Computed values

Crystal & Symmetry & System & experimental value & Method & Remark & Result \\
\hline
Hf1 O2 & Pca2$_1$, orthorhombic & -1.5% uniaxial strain along [001] & unstrained Hf1 O2 (monoclinic, P21/c): band gap 5.8 eV & r2SCAN & - & calculated bandgap energy 4.99 eV \\
Ba1 Cd1 O6 Sn2 & R32, rhombohedral & - & - & HSE06 & - & theoretical density 7.317 g/cc; avg. NN distance r$_{NN}$ 2.135 Å; a 5.691 Å; cell length c 14.16 Å; mean bond length between the Cd site and its 3 nearest neighbours 2.287 Å \\
Ga2B2P3Sb & R3m & +4.5% biaxial strain in the (0001) plane & - & TASK & - & calculated direct gap E$_g$,dir 0.407 eV \\
Al2 Co6 Ga3 In1 & Cm, monoclinic & - & - & LDA & - & DOS within ~0.4 eV of E$_F$ 0.619 states/eV per atom \\
V3Ru3Ga2 & R3m & - & - & optB88-vdW & doubtful: the average over energy may be far from the value at the Fermi level itself, and can even change the other way & DOS within ~0.2 eV of E$_F$ 0.669 states/eV per atom \\
Ag1 Pd2 Zn1 & Fm$\bar{3}$m, cubic & started as I4/mmm & - & HSE06 & - & bulk modulus B 134 GPa \\
Hg4 Mg1 Se4 Te1 & Imm2, orthorhombic & - & - & PET-OMat-S+D3(BJ) (machine-learned potential) & without LO-TO splitting & highest Γ-point phonon frequency 282 1/cm \\
hexagonal Tb$_2$O$_3$ & - & -1% biaxial strain in the (0001) plane & - & PBEsol+SOC & - & magnetization M 2.37 μB per atom \\
Mg5 Pd4 Pt1 & P4/mmm, tetragonal & +2.25% shear strain between [100] and [001] & - & PET-OMAD-S (machine-learned potential) & - & total energy per atom referenced to zero strain 1.706 meV/atom; τ$_{shear}$ 1.559 GPa \\
H4MnAs3NS6 & R3 & +1.5% biaxial strain in the (0001) plane & - & r2SCAN+rVV10 & - & average electron effective mass 0.88 m₀ \\
Cd2 Mg2 Se3 Te1 & Pm, monoclinic & - & - & WC & - & directional harmonic mean hole mass ⟨1/m$_h$*⟩⁻¹ 0.321 m₀ \\
Cr1 Si1 Te3 & R$\bar{3}$, rhombohedral & - & ordered moment 2.8 μB (rhombohedral van der Waals layered, single crystal, for Cr, 2 K, isothermal magnetization) & mBJ & - & maximum local spin moment 2.921 μB \\